DFT results

HfTaNiSi2 in C2/m by DFT-PBEsol -> bulk elastic modulus 202 GPa
orthorhombic Ag2FeSe4Sn in Pmn21, tin-site antimony (Sb_Sn), 1 out of 4 by hybrid DFT (HSE06) -> substitutional energy 1.38 eV
rhombohedral SSn5Te4(11-20) in R-3m, 6.6 Å thick layer by hybrid DFT (HSE06) -> VBM depth below vacuum 4.45 eV
Li3TaO4 in P2/c, Zn substituting for Li (site 3 of 3), 1 in 12 by DD-RSH-CAM -> theoretical largest energy gap near the Fermi level 5.441 eV, theoretical E_LUMO − E_HOMO 0.000 eV, net magnetic moment of the simulation cell (spin only) 1 μB, maximum site-projected spin moment 0.254 μB; vs observed: undoped Li3TaO4 (alloy, Fm-3m): band gap 4.65 eV